Calculated properties

RbCsGe$_2$Cl$_6$ in Pm, -1.6% [100] uniaxial strain | PBEsol | volume per atom: 31.1 Å³/atom
RuTiBa$_2$O$_6$ in P4/mmm, +1.5% (100) biaxial strain, out-of-plane dimension fixed | PET-OMat-S (machine-learned potential) | strain energy E$_s$: 6.408 meV atom⁻¹ | direction-averaged in-plane stress σ$_{ip}$ (positive for tension): 4.995 GPa
BiSbSe2Te, sheet | PBEsol | conduction-band effective mass: 0.10 m_e
VNiKO$_4$ in R$\bar{3}$ | PBE+U | largest local magnetic moment (spin contribution): 1.780 μB
Sn$_2$PbBaO$_6$ in P4/mmm | WC | calculated minimum direct band gap: 1.254 eV
AlBN$_2$ in P3m1 | LDA (remark: doubtful) | conduction-band effective mass: 0.77 m_e
Pd (palladium) in Fm$\bar{3}$m | PBE | volume per atom: 15.3 Å³/atom [measured: volume = 14.75 Å³/atom (diffraction)]
Au2In5 in I4/mmm, at 8 GPa | PBE (remark: doubtful) | density of states within about 0.2 eV of the Fermi energy: 0.393 states/eV per atom